crystal, space group, measured, method, volume [Å³ per atom]
rhombohedral Rb15Ag8Tb8CuCl48, "R3m, No. 160", -, r²SCAN, 30.3
monoclinic K(H2S)(SeH), "Cm, No. 8", -, HSE, 22.2
monoclinic ordered NaIn0.5Ga0.5Ge2N4, "Pc, No. 7", -, r²SCAN+rVV10, 12.3
orthorhombic Sr2Ta2O7, "Cmc21, No. 36", volume = 13.84 Å³/atom (diffraction), r²SCAN, 14.0
K2Zn7Sn2As8, P-4m2, -, r²SCAN+rVV10, 23.1
cubic RbHfO3, "Pm-3m, No. 221", -, r²SCAN, 14.8
cubic Dy5Lu3Os2Al2, "F-43m, No. 216", -, r²SCAN, 24.6
orthorhombic Ni2GeSb, "Pmma, No. 51", -, r²SCAN, 15.4
orthorhombic Al5Sb3Te3, "I212121, No. 24", -, r²SCAN+rVV10, 30.4
orthorhombic SrCaSiO4, "Pnma, No. 62", SrCaSiO4 (Pna21): volume = 13.21 Å³/atom (diffraction), HSE, 15.0
trigonal RbSc2Hf4B10O2, "P3m1, No. 156", -, r²SCAN, 10.9
triclinic BeHf4Zr2Cl12, "P1, No. 1", -, r²SCAN+rVV10, 22.7
Y26Ni5Co9Si13I25, R3, -, r²SCAN, 27.9
trigonal Ti3C2N, "P-3m1, No. 164", -, r²SCAN, 9.9
cubic Ba2PbTiO6, "Fm-3m, No. 225", -, r²SCAN+rVV10, 14.0
Ni(NO3)2·2H2O, P21/c, -, r²SCAN+U+rVV10, 9.1
Ca7CdZn16Sb16, C2/m, -, HSEsol, 24.7
orthorhombic ScRhGe, "Pnma, No. 62", -, r²SCAN, 16.6
HfW2C3, P63/mmc, -, r²SCAN, 10.9
γ-Fe2SiO4, "Fd-3m, No. 227", "volume = 9.98 Å³/atom (296 K, diffraction)", HSE, 10.0
cubic Co2NiSi, "F-43m, No. 216", -, r²SCAN, 10.8
inverse perovskite Sr3GeO, "Pnma, No. 62", volume = 25.73 Å³/atom (diffraction), r²SCAN+rVV10, 25.4
monoclinic BiNbO4, "P2/c, No. 13", BiNbO4 (P-1): volume = 13.55 Å³/atom (diffraction), r²SCAN, 13.2
trigonal Cu4S3, "P-3m1, No. 164", -, r²SCAN, 16.2
monoclinic PrSc7Hf8N16, "C2/m, No. 12", -, r²SCAN, 11.8
tetragonal Sc2Hg4Zn, "P4/mmm, No. 123", -, GGA-PBEsol, 20.8
YMgNiBi2, R3m, -, HSE06+D3, 23.1
Na2Y2CuHg2, I4/mmm, -, r²SCAN+rVV10, 24.8
Heusler Rh2MnSi, -, -, r²SCAN, 13.2
orthorhombic HgTiTeO6, "Pna21, No. 33", -, r²SCAN, 12.2
cubic LiAg2CeF6, "Fm-3m, No. 225", -, HSE, 15.3
monoclinic Li3In17N18, "Cm, No. 8", -, r²SCAN, 14.8